Computed values

| formula | symmetry | case | theory | remark | result | measured |
|---|---|---|---|---|---|---|
| Sn3Pb2Si3 | P3m1 | keeping the Sn3Ge2Si3 lattice | r2SCAN+rVV10 | - | density of electronic states g(E) within roughly 0.2 eV on either side of the Fermi level 0.118 states/eV per atom | - |
| VMoNbC3 | Imm2 | - | DFT-PBEsol | - | density of electronic states g(E) within roughly 0.2 eV on either side of the Fermi level 0.527 states/eV per atom; Hill shear modulus 201.0 GPa; VRH-averaged elastic modulus E 501.8 GPa; Drude plasma energy ħω_p averaged over directions 6.005 eV; bulk resistivity × MFP, directional mean 7.208 10⁻¹⁶ Ω m²; Poisson's ratio from the Hill-averaged bulk and shear moduli 0.248 | - |
| In3Au4Zn | P4/mmm | keeping the Mg3Au4Zn lattice | PBEsol+D3(BJ) | - | density of electronic states g(E) within roughly 0.2 eV on either side of the Fermi level 0.318 states/eV per atom | - |
| CuAl7 | Fmmm | keeping the AgAl7 lattice | DFT-HSE06 | - | density of electronic states g(E) within roughly 0.2 eV on either side of the Fermi level 0.310 states/eV per atom | - |
| TiCoSi | P63mc | - | AM05 | - | density of electronic states g(E) within roughly 0.2 eV on either side of the Fermi level 0.950 states/eV per atom | - |
| Hf2Ti2Al3 | P6/mmm | - | DFT-PBEsol | - | density of electronic states g(E) within roughly 0.2 eV on either side of the Fermi level 0.542 states/eV per atom; Hill shear modulus 87.07 GPa; VRH-averaged elastic modulus E 209.7 GPa; c11 267.2 GPa; c12 45.41 GPa; c13 54.94 GPa | - |
| Co2HfSi2 | I4/mmm | - | WC | - | density of electronic states g(E) within roughly 0.2 eV on either side of the Fermi level 0.501 states/eV per atom | - |
| tetragonal yttrium disilicide | - | biaxially strained by +1.5% in the (110) plane | SCAN+rVV10 | - | density of electronic states g(E) within roughly 0.2 eV on either side of the Fermi level 0.351 states/eV per atom; strain-induced change in total energy 4.142 meV atom⁻¹; mean in-plane stress σ∥ (positive = tensile) 2.683 GPa | - |
| full-Heusler Co2FeAl | - | - | PBEsol+SOC | - | density of electronic states g(E) within roughly 0.2 eV on either side of the Fermi level 0.305 states/eV per atom; highest spin magnetic moment among all atomic sites 2.703 μB; highest atom-resolved orbital moment mL in absolute value 0.051 μB | CoFe0.5Al0.5 (Pm-3m): ordered moment = 2.68 μB (film, 10 nm, for Fe, 300 K, XMCD sum rules) |
| YRhIn2 | Cmcm | - | DFT-PBEsol | doubtful | density of electronic states g(E) within roughly 0.2 eV on either side of the Fermi level 0.542 states/eV per atom | - |
| WMoPt2Al4 | Pmmm | - | DFT-HSE06 | - | density of electronic states g(E) within roughly 0.2 eV on either side of the Fermi level 0.391 states/eV per atom | - |
| Lu3InS | Pm-3m | - | MS-PBEl | - | density of electronic states g(E) within roughly 0.2 eV on either side of the Fermi level 0.452 states/eV per atom | - |
| Ti5Cu3 | Im-3m | - | DFT (LDA) | - | density of electronic states g(E) within roughly 0.2 eV on either side of the Fermi level 1.545 states/eV per atom | - |
| Pd2Ga3 | P-3m1 | - | DFT (LDA) | - | density of electronic states g(E) within roughly 0.2 eV on either side of the Fermi level 0.273 states/eV per atom | - |
| AuSnSb | P3m1 | - | r2SCAN+SOC | - | density of electronic states g(E) within roughly 0.2 eV on either side of the Fermi level 0.424 states/eV per atom; mean Fermi velocity ⟨vF⟩ 10.93 10⁵ m/s | - |
| NbTi2RuN4 | P3m1 | on the lattice of NbMo2RuN4 | DFT-HSE06 | - | density of electronic states g(E) within roughly 0.2 eV on either side of the Fermi level 0.290 states/eV per atom | - |
| Au2In | Fd-3m | - | DFT-PBEsol | - | density of electronic states g(E) within roughly 0.2 eV on either side of the Fermi level 0.432 states/eV per atom | - |
| Ru3CN2 | Amm2 | - | DFT-HSE06 | - | density of electronic states g(E) within roughly 0.2 eV on either side of the Fermi level 0.359 states/eV per atom | - |
| Mg2HgN2 | I4/mmm | - | PBEsol+D3(BJ) | - | density of electronic states g(E) within roughly 0.2 eV on either side of the Fermi level 0.241 states/eV per atom | - |
| Cs2BaPtO4 | I-4m2 | - | OFR2 | - | density of electronic states g(E) within roughly 0.2 eV on either side of the Fermi level 1.331 states/eV per atom | - |
| WCuAl | Fmmm | - | BLYP | - | density of electronic states g(E) within roughly 0.2 eV on either side of the Fermi level 0.474 states/eV per atom | - |
| Nb6PtGa | Pm-3 | keeping the Mo6PtGa lattice | r2SCAN+SOC | - | density of electronic states g(E) within roughly 0.2 eV on either side of the Fermi level 1.317 states/eV per atom | - |
| SrCu2Al3 | P6/mmm | - | MS2 | - | density of electronic states g(E) within roughly 0.2 eV on either side of the Fermi level 0.310 states/eV per atom | - |
| LaFe2In2B | P4/mmm | - | DFT (LDA) | - | density of electronic states g(E) within roughly 0.2 eV on either side of the Fermi level 0.760 states/eV per atom | - |